C<sub>6</sub>H<sub>3</sub>I<sub>3</sub> (space group P2<sub>1</sub>2<sub>1</sub>2<sub>1</sub>, orthorhombic), at p = 4.5 GPa by r²SCAN+D3(BJ) (remark: doubtful: two programs disagree under rVV10) => conduction-band effective mass 1.12 mₑ
Zr<sub>5</sub>Ti<sub>3</sub>Co<sub>2</sub>Ag<sub>6</sub> (space group I4mm, tetragonal) by PBEsol => density of states within about 0.4 eV of the Fermi energy 1.090 states/eV per atom, spin polarization around the Fermi energy 3.47 %, highest spin magnetic moment among all atomic sites 0.641 μ_B
Pd<sub>5</sub>Zn<sub>4</sub>Al (space group P4/mmm, tetragonal) by r2SCAN => formation energy from the elements -0.65 eV/atom
NaZrPO5 (space group C2/c), +3.6% biaxial strain in the (001) plane by LDA (remark: doubtful) => conduction-band effective mass 1.45 mₑ
Ag6Co (space group R-3) by r2SCAN => formation energy from the elements 0.15 eV/atom
GaAlBP3 (space group Cm) by SCAN => m<sub>h</sub>* (harmonic average over directions) 0.293 mₑ
GaGeS<sub>3</sub> (space group P-31m, trigonal) by HSE06+D3(BJ) => computed energy gap 2.05 eV
Cs<sub>2</sub>NiBrCl<sub>5</sub> (space group I4mm, tetragonal) by HSE06 (remark: doubtful: the cell may not be fully relaxed) => conduction-band effective mass 1.16 mₑ
HfSiGe<sub>2</sub>O<sub>8</sub> (space group P-1, triclinic), P-1 ordered phase, 50% dissimilar pairs by mBEEF (remark: doubtful: it includes the strain energy of another functional's geometry) => ΔE relative to the C2/m ordered structure (67% unlike pairs) 15.66 meV atom⁻¹
Ba<sub>2</sub>AsTaO<sub>6</sub> (space group Fm-3m, cubic) by r2SCAN => formation energy from the elements -2.72 eV/atom
L12 Cu<sub>3</sub>Au (space group Pm-3m, cubic) by r²SCAN-L => average volume per atom 13.4 Å³ per atom; vs measured: volume 13.08 Å³/atom (diffraction)
RhCuAl<sub>6</sub> (space group P-6m2, hexagonal) by PBEsol => formation energy from the elements -0.28 eV/atom
C<sub>9</sub>H<sub>10</sub>P<sub>2</sub> (space group P2<sub>1</sub>, monoclinic) by PET-OMat-S+D3(BJ) (machine-learned potential) (remark: doubtful: it relaxed to a cell whose proportions differ from the given one's by over 8%) => formation energy from the elements 0.07 eV/atom
Nb<sub>2</sub>Ir<sub>3</sub> (space group I4/mmm, tetragonal) by r2SCAN => formation energy from the elements -0.42 eV/atom
Cr<sub>6</sub>GaP (space group Pm-3, cubic) by HSE06 => formation energy from the elements 0.59 eV/atom
Nb4MnCrB4 (space group P4/m) by HSE06 => density of states within about 0.2 eV of the Fermi energy 0.198 states/eV per atom, Hill-averaged shear modulus G<sub>H</sub> 220.0 GPa, Young's modulus (Voigt–Reuss–Hill average) 524.5 GPa, single-crystal elastic constant C11 554.5 GPa, single-crystal elastic constant C12 130.3 GPa, single-crystal elastic constant C13 160.7 GPa
Nb4W2Si3Ge (space group Cm) by HSE06 (remark: doubtful: it includes the strain energy of another functional's geometry) => total energy with respect to the Amm2-ordered phase 1.153 meV atom⁻¹
Hf3TaN (space group Pm-3m) by WC => density of states within about 0.2 eV of the Fermi energy 0.555 states/eV per atom
IrAsTe (space group Pca2<sub>1</sub>, orthorhombic) by PET-MAD-S 1.6 (machine-learned potential) => average volume per atom 20.0 Å³ per atom
ZrW<sub>3</sub>Si<sub>2</sub> (space group Fmm2, orthorhombic) by SCAN => density of states within about 0.2 eV of the Fermi energy 0.739 states/eV per atom
Lu3Cu3SeS5 (space group P31m), +1.5% shear strain between [1-100] and [11-20] by r²SCAN+D4 => m<sub>h</sub>* (harmonic average over directions) 0.528 mₑ, energy difference ΔE with respect to the unstrained lattice 0.658 meV atom⁻¹, τ<sub>shear</sub> 0.716 GPa
Mn<sub>3</sub>Se<sub>4</sub> (space group Fd-3m, cubic) by r2SCAN => magnetic moment 0.44 μB/atom
TiSn2S5Se (space group Cm) by HSE06+D3 => conduction-band effective mass 0.98 mₑ
HfTiGe (space group P4/nmm, tetragonal), (110) in-plane biaxial strain of +3% by r2SCAN => average volume per atom 18.4 Å³ per atom
CaMgPH (space group R-3m, rhombohedral), (0001) in-plane biaxial strain of +2% by HLE17 => computed min. direct gap 2.799 eV
SnPd<sub>3</sub>Te<sub>6</sub> (space group R3m, rhombohedral) by LDA (remark: doubtful: it includes the strain energy of another functional's geometry) => formation energy from the elements -0.29 eV/atom
HfFe<sub>2</sub>Pd<sub>9</sub> (space group P4/mmm, tetragonal), (110) in-plane biaxial strain of +1% by PET-OMat-S (machine-learned potential) => average volume per atom 15.4 Å³ per atom
CrIrPd<sub>6</sub> (space group P4/mmm, tetragonal) by PET-OMat-S (machine-learned potential) (remark: without LO-TO splitting) => highest optical phonon frequency at Γ 215 cm^-1
In<sub>2</sub>BiTe (space group R-3m, rhombohedral) by MACE-MPA-0 (machine-learned potential) => Hill-averaged shear modulus G<sub>H</sub> 13.34 GPa, Young's modulus (Voigt–Reuss–Hill average) 35.95 GPa, single-crystal elastic constant C11 54.36 GPa, single-crystal elastic constant C12 28.89 GPa, single-crystal elastic constant C13 33.59 GPa, single-crystal elastic constant C33 52.16 GPa
Cs<sub>2</sub>InBr<sub>4</sub>Cl (space group I4mm, tetragonal) by LDA (remark: doubtful: it includes the strain energy of another functional's geometry) => formation energy from the elements -1.65 eV/atom
InFeB2O6 (space group R-3), spins 120° spiral by LDA+U => highest spin magnetic moment among all atomic sites 3.958 μ_B, energy relative to the FM-initialized state -15.61 meV per Fe atom
TiSiC2 (space group P63mc) by PBEsol => conduction-band effective mass 0.36 mₑ